Calculated properties

| formula | space group | case | theory | remark | result | expt. |
|---|---|---|---|---|---|---|
| ordered GeS0.25Se0.75 | Pm, No. 6 | +2% uniaxial strain along [010] | LDA | - | electron effective mass 0.25 m_e | - |
| ordered In0.6Al0.4As0.2Sb0.8 | Imm2, No. 44 | - | SevenNet-0 (machine-learned potential) | without LO-TO splitting | highest Γ-point phonon frequency 297 cm⁻¹ | - |
| Ge4OF6 | R3, No. 146 | - | r2SCAN+rVV10 | - | D_calc 3.276 g/cc; average distance from each atom to its closest neighbor 1.901 Å; unit-cell parameter a 7.749 Å; c-axis length 12.29 Å; mean O-site bond distance (CN = 3) 1.931 Å | - |
| ordered Mg0.25Zn0.5Hg0.25Se | Aem2, No. 39 | - | HSE06 | - | calculated band gap Eg 1.86 eV | - |
| PuBr3 | - | two-dimensional (2D) nanosheet | BLYP+U | - | largest local spin magnetic moment μ_spin 5.097 μB | - |
| CoMnFe10 | P-1, No. 2 | - | PET-OMat-S (machine-learned potential) | - | Voigt–Reuss–Hill shear modulus 83.17 GPa; aggregate Young's modulus Y (VRH) 211.4 GPa; Poisson's ratio (Voigt–Reuss–Hill average) 0.271; aggregate compressional wave velocity VP 5.683 km/s; S-wave velocity of the polycrystalline material 3.186 km/s; Debye temperature derived from elastic moduli 469.7 K | - |
| IrLaH6 | R-3m, No. 166 | - | BLYP | - | volume per atom 10.0 Å³ per atom | - |
| Au3CoCa2 | C2/m, No. 12 | - | HSE06 | - | net spin moment 0.00 μB/atom | - |
| H4PbNCl3 | R3, No. 146 | - | r2SCAN+rVV10 | - | elastic constant C13 24.57 GPa; elastic constant C33 40.60 GPa; elastic constant C44 10.95 GPa; Poisson's ratio (Voigt–Reuss–Hill average) 0.401; aggregate compressional wave velocity VP 3.413 km/s; S-wave velocity of the polycrystalline material 1.386 km/s | - |
| HfGeSeTe3 | Cmc2_1, No. 36 | - | PET-OMAD-S+D3(BJ) (machine-learned potential) | - | volume per atom 25.4 Å³ per atom | - |
| Cu3AsS3Se | Cm | - | r²SCAN | - | distance from sulfur to the closest atom in its first coordination shell 2.264 Å; maximum distance from S to its first-shell neighbors 2.298 Å | - |
| In7PAs4Sb2 | R3m, No. 160 | +3% biaxial strain in the (10-10) plane | r²SCAN | - | out-of-plane strain ε⊥ for the (10-10) orientation -2.151 % | - |
| Mg3Be2Se2Te3 | R3m, No. 160 | -1% biaxial strain in the (0001) plane | HSE06 | - | unit-cell parameter a 4.119 Å; c-axis length 52.74 Å; D_calc 4.061 g/cc; average distance from each atom to its closest neighbor 2.498 Å; distance from tellurium to the closest atom in its first coordination shell 2.415 Å; maximum distance from Te to its first-shell neighbors 2.786 Å | - |
| C20H10N2 | P-1, No. 2 | at 2 GPa | evGW0@r2SCAN | - | calculated lowest direct bandgap 2.236 eV | - |
| Hg3Ni2Y3 | P-62m, No. 189 | - | PBEsol | - | density of states N(E) averaged over approximately EF ± 0.2 eV 0.629 states/eV per atom | - |
| Ni6Mn | C2/m, No. 12 | on the lattice of MnFe6 | HSE06 | - | density of states N(E) averaged over approximately EF ± 0.2 eV 0.376 states/eV per atom; spin polarization near the Fermi level -42.09 %; largest local spin magnetic moment μ_spin 3.714 μB | - |
| V5Nb | Cmmm, No. 65 | - | r²SCAN | - | density of states N(E) averaged over approximately EF ± 0.2 eV 1.607 states/eV per atom | - |
| CdS | R3m, No. 160 | - | BEEF-vdW | - | volume per atom 26.6 Å³ per atom | CdS (F-43m): volume = 24.81 Å³/atom (diffraction) |
| MgFeSn2O6 | R3 | - | MS0 | - | net spin moment 0.40 μB/atom | - |
| Ba2ScBiTi2O9 | Cmmm | - | HSE06 | - | calculated band gap Eg 3.53 eV | - |
| CoIrTi4 | P4/mmm, No. 123 | +1.2% shear strain between [100] and [001] | r²SCAN | doubtful | largest local spin magnetic moment μ_spin 1.110 μB | - |
| MoCs3O8 | I-42m, No. 121 | - | r²SCAN | - | largest local spin magnetic moment μ_spin 0.913 μB; 50th-percentile optical transition energy 10.06 eV | - |
| Mo4CrNb | Cmmm, No. 65 | - | HSE06 | - | lowest zone-centre optic mode frequency (negative when imaginary) 171.7 cm⁻¹ | - |
| PuSi | F-43m | - | PBEsol | not the ground state | density of states N(E) averaged over approximately EF ± 0.2 eV 5.597 states/eV per atom; average vF 0.723 10⁵ m/s; spin polarization near the Fermi level 79.65 %; largest local spin magnetic moment μ_spin 4.665 μB; total energy with respect to the Pnma structure 1322 meV atom⁻¹ | - |